Calculated properties

DFT-PBEsol run on Li2CdSnS4 (I-42m), +3% biaxial strain in the (001) plane, other dimensions held finished: lowest optical phonon at the zone centre (negative if imaginary) = 71.25 cm⁻¹, mean electronic relative permittivity = 5.258, long-wavelength refractive index (mean over directions) = 2.293, birefringence (extraordinary less ordinary index) = -0.127
optB88-vdW run on Ba4Zn4SiGePb2 (Imm2) finished: formation energy = -0.46 eV/atom
HLE16 run on cadmium gallium selenide (P-42m), at the lattice parameters of CdGa2S4 finished: calculated smallest direct gap = 2.256 eV [experimental value: unstrained CdGa2Se4 (I-4): smallest direct gap = 2.43 eV (direct, optical absorption)]
HSE12s run on CuHg2BS4 (I-4), uniaxially strained by +0.75% along [100] finished: calculated smallest direct gap = 1.377 eV
DFT-r2SCAN run on bismuth selenide (P-421c) finished: calculated smallest direct gap = 1.097 eV [experimental value: Bi2Se3 (tetradymite, R-3m): band gap = 0.27 eV (298 K)]
AM05 run on Pd5PtGe3 (Amm2) finished: density of states within about 0.4 eV of the Fermi level = 0.244 states/eV per atom
DFT-HSE06 run on La2LuScO6 (P21/c) finished: calculated band gap = 6.14 eV
rVV10 run on CdSn3O4 (Amm2), (001) plane strained biaxially by -1% (remark: without LO-TO splitting) finished: highest zone-center phonon = 487 cm-1
DFT-r2SCAN run on TaZrMoP3 (R3) finished: formation energy = -1.01 eV/atom
DFT-HSE06 run on TaCoNiCu (Pmmm) finished: calculated band gap = 0.00 eV
DFT-r2SCAN run on dolomite-type BaB2SnO6, (0001) plane strained biaxially by -1.5% finished: energy relative to the unstrained cell = 3.475 meV/atom, mean in-plane stress, positive in tension = -2.846 GPa
PET-OMat-S+D3(BJ) (machine-learned potential) run on Sn2PtS3Se3 (P3m1), uniaxially strained by -1.2% along [0001] finished: volume = 21.8 Å³/atom
optB88-vdW+SOC run on CaPtMnSi2 (I-4m2) finished: calculated band gap = 0.00 eV
SevenNet-0 (machine-learned potential) run on SrAg2GaGe (I4mm) (remark: without LO-TO splitting) finished: highest zone-center phonon = 182 cm-1
DFT-r2SCAN run on HfCoNiSi3 (R3m), P = 8 GPa (remark: without LO-TO splitting) finished: highest zone-center phonon = 372 cm-1
DFT (LDA) run on MgSnSeO6 (P312) finished: shear modulus (Hill average) = 65.94 GPa, Young's modulus (Hill average) = 170.1 GPa, elastic constant C11 = 303.1 GPa, elastic constant C12 = 141.7 GPa, elastic constant C13 = 59.26 GPa
DFT-r2SCAN run on CsRbS (F-43m) finished: formation energy = -1.21 eV/atom
r²SCAN+D4 run on pilsenite (Bi4Te3) (R-3m), P = 1.5 GPa finished: volume = 33.8 Å³/atom [experimental value: Bi4Te3 (R-3m) at ambient pressure: volume = 34.22 Å³/atom (diffraction)]
DFT-HSE06 run on HfSnO4 (Cmmm) finished: calculated band gap = 4.12 eV
HLE17 run on RbCdInI6 (P312) finished: electron effective mass = 1.04 m_e
DFT-PBEsol run on BaMg2AgSi (I4mm) finished: density of states within about 0.2 eV of the Fermi level = 0.435 states/eV per atom, shear modulus (Hill average) = 27.98 GPa, Young's modulus (Hill average) = 70.40 GPa, elastic constant C11 = 90.85 GPa, elastic constant C12 = 19.51 GPa, elastic constant C13 = 35.43 GPa
DFT-PBEsol run on SrBaNI (P-3m1) finished: shear modulus (Hill average) = 22.51 GPa, Young's modulus (Hill average) = 57.57 GPa, elastic constant C11 = 71.51 GPa, elastic constant C12 = 30.76 GPa, elastic constant C13 = 25.48 GPa
DFT-r2SCAN run on Zr2CuZn6 (P6/mmm) finished: density of states within about 0.2 eV of the Fermi level = 0.436 states/eV per atom
PET-OMat-S (machine-learned potential) run on CaCd3ZnTe5 (R3m) (remark: without LO-TO splitting) finished: highest zone-center phonon = 217 cm-1